| compound | space group | case | method | remark | result | measured |
|---|---|---|---|---|---|---|
| SnZnTe2 | - | sheet, two layers, parallel, Te over Zn | HSEsol | doubtful | electron affinity (EA) 5.42 eV | - |
| Cd2SSe | P3m1 | - | PBEsol | - | electron band mass 0.08 m_e | - |
| WS$_{2}$ (tungsten(IV) sulfide) | - | ultrathin sheet, 2L, θ = 180°, S atop W | r2SCAN+rVV10 | - | E$_{vac}$ − E$_{VBM}$ 5.52 eV | - |
| CsCl-type caesium bromide | Pm$\bar{3}$m | - | PBE | doubtful | hole effective mass m$_{h}$* harmonically averaged over directions 1.409 m_e | - |
| Mg2Zn2S2SeTe | Pm | 1 + 1 superlattice | PET-MAD-S 1.6 (machine-learned potential) | - | volume per atom 24.2 Å3/atom | - |
| WCs2Br3Cl3 | R3m | 1 + 1 superlattice | PBE | - | volume per atom 35.1 Å3/atom | - |
| γ-MoNi$_{3}$ | - | - | LDA (VWN) | - | computed electronic band gap 0.00 eV | - |
| Pd$_{4}$SnPbGe$_{2}$ | Pm | 1/1 superlattice | PET-OMat-S (machine-learned potential) | - | E$_{f}$ -0.41 eV per atom | - |
| In$_{2}$AlGaSb$_{4}$ | R3m | 1/1 superlattice | PBE+D3(BJ) | - | computed electronic band gap 0.00 eV | - |
| TaNbAsP | Pm | 2 + 2 superlattice | SevenNet-0 (machine-learned potential) | - | E$_{f}$ -0.74 eV per atom | - |
| 3C-metallic silver | - | - | r2SCAN | doubtful | mean density of states in a window of roughly ±0.4 eV centred on E$_{F}$ 0.261 states/eV per atom | - |
| ordered In$_{0.5}$Ga$_{0.5}$S | - | ultrathin sheet, bilayer, 180° twist, S above a hollow site | HSE06 | - | computed lowest direct bandgap 2.405 eV | - |
| WZ gallium monoarsenide | - | - | GFN1-xTB (tight binding) | - | volume per atom 24.1 Å3/atom | GaAs (F-43m): volume = 22.59 Å³/atom (diffraction) |
| BaSrMoWO$_{6}$ | P4mm | 1/1 superlattice | PBEsol | - | volume per atom 12.8 Å3/atom | - |
| SbAsS$_{2}$I$_{2}$ | P2$_{1}$/m | 2/2 superlattice | PET-OMat-S+D3(BJ) (machine-learned potential) | - | maximum zone-centre vibrational frequency of the computational cell 358.2 cm⁻¹ | - |
| Fe$_{2}$NiPt | Pmmm | - | SevenNet-l3i5 (machine-learned potential) | doubtful: it relaxed to a cell whose proportions differ from the given one's by over 8% | volume per atom 12.8 Å3/atom | - |
| MnNiSTe | P3m1 | - | revTPSS | doubtful | magnetization M 0.77 μB/atom | - |
| ordered CoGe$_{0.5}$Si$_{0.5}$ | Pmn2$_{1}$ | - | PBEsol | doubtful: it includes the strain energy of another functional's geometry | E$_{f}$ -0.43 eV per atom | - |
| PdPtNi$_{2}$Zn$_{4}$ | Pmmm | 1/1 superlattice | PBE | - | mean density of states in a window of roughly ±0.4 eV centred on E$_{F}$ 0.312 states/eV per atom; Hill shear modulus 59.11 GPa; E$_{VRH}$ 156.9 GPa | - |
| Be$_{4}$IBr$_{6}$Cl | Pm | 2/2 superlattice | PET-OMat-S+D3(BJ) (machine-learned potential) | - | volume per atom 27.0 Å3/atom | - |
| GeC (germanium carbide) | - | ultrathin sheet, two monolayers in the same orientation, carbon above germanium | HSE06 | doubtful | electron affinity (EA) 2.55 eV | - |
| VWFe4Al2 | P4/mmm | 1 + 1 superlattice | PBEsol | - | volume per atom 11.7 Å3/atom | - |
| SrGaSi | Pmma | 1 + 1 superlattice | r2SCAN+rVV10 | doubtful: it includes the strain energy of another functional's geometry | E$_{f}$ -0.51 eV per atom | - |
| LiCdB$_{2}$ | P$\bar{6}$m2 | 1/1 superlattice | PBEsol | doubtful | a-axis lattice constant 4.156 angstrom; mean separation ⟨d⟩ between lithium and its 3 closest neighbors 2.400 angstrom | - |